Within HSE06, CoPb2 (space group C2/m, monoclinic) (remark: doubtful: it relaxed to a cell whose proportions differ from the given one's by over 8%) is found to have a V/N of 24 Å³/atom.
C4N5S3 (space group P-1, triclinic) (at 1 GPa) was studied in r2SCAN+D3(BJ), where its V/N equals 13 Å³/atom. Experimentally, C4N5S3 (P-1) at ambient pressure has a volume of 13.91 Å³/atom (293 K, diffraction).
Within r2SCAN, LiYbO2 (space group R-3m) is found to have a V/N of 11 Å³/atom.
Within PBEsol, AlRhU (space group P-62m, hexagonal) is found to have a V/N of 18 Å³/atom. As measured, it has a volume of 18.79 Å³/atom (diffraction).
Within HISS, Sc2PdCu (space group Fm-3m) is found to have a V/N of 18 Å³/atom.
PdPtSb2Tm2 (space group P-4m2, tetragonal) was studied in r2SCAN, where its V/N equals 23 Å³/atom.
Within r2SCAN+D3(BJ)-ATM, PdAl2 (space group Fm-3m) (at 8 GPa) is found to have a V/N of 16 Å³/atom.
ordered W0.5Mo0.5S0.5Se1.5 (space group P21/m, monoclinic) (at 0.5 GPa) was studied in GFN1-xTB (tight binding) (remark: doubtful: it relaxed to a cell whose proportions differ from the given one's by over 8%), where its V/N equals 19 Å³/atom.
TiPdSi2 (space group P4/mmm) was studied in PBEsol, where its V/N equals 14 Å³/atom.
Within LDA, AlMnNiRh (space group Pmmm, orthorhombic) is found to have a V/N of 12 Å³/atom.
ordered W0.75Mo0.25Mn2 (space group P3m1, trigonal) was studied in OFR2, where its V/N equals 12 Å³/atom.
MoSi2Ti3 (space group Fmm2, orthorhombic) was studied in PBEsol, where its V/N equals 15 Å³/atom.
Sr3TiPbO7 (space group I4mm) was studied in MACE-MPA-0+D3(BJ) (machine-learned potential), where its V/N equals 14 Å³/atom.
Within rev-vdW-DF2, CdPb3Se4 (space group Amm2, orthorhombic) (at 1 GPa) is found to have a V/N of 27 Å³/atom.
Within r2SCAN, InGa3AsP3 (space group Amm2) is found to have a V/N of 22 Å³/atom.
Within r2SCAN, Mg2HgZnSe4 (space group R3m) is found to have a V/N of 26 Å³/atom.
Within rev-vdW-DF2, barium digermanide (space group P6/mmm, hexagonal) is found to have a V/N of 29 Å³/atom. Measurements on BaGe2 (I41/amd) find a volume of 27.76 Å³/atom (diffraction).
Within PBEsol, iron monotelluride (space group P63/mmc, hexagonal) is found to have a V/N of 17 Å³/atom. In the lab, it shows a volume of 17.67 Å³/atom (diffraction).
Within r2SCAN, C2HfV2 (space group R-3m, rhombohedral) (uniaxial strain ε = +3% along [11-20]) is found to have a V/N of 12 Å³/atom.
Fe2Co3Pt (space group P-3m1) (-2.4% uniaxial strain along [0001]) was studied in EAM (force field), where its V/N equals 11 Å³/atom.
Within rVV10, CH3N3O2S (space group P-1, triclinic) (uniaxial strain ε = +2% along [001]) is found to have a V/N of 11 Å³/atom. In experiments on unstrained CH3N3O2S (P-1), the volume is 11.45 Å³/atom (120 K, diffraction).
Within PBEsol, In6PSb5 (space group Pmm2, orthorhombic) is found to have a V/N of 33 Å³/atom.
Within r2SCAN, ordered SnS0.2Te0.8 (space group Imm2, orthorhombic) (+3% biaxial strain parallel to (100)) is found to have a V/N of 33 Å³/atom.
Within PBEsol, monoclinic AlNbO4 (space group C2/m) (+1.5% uniaxial strain along [010]) is found to have a V/N of 12 Å³/atom.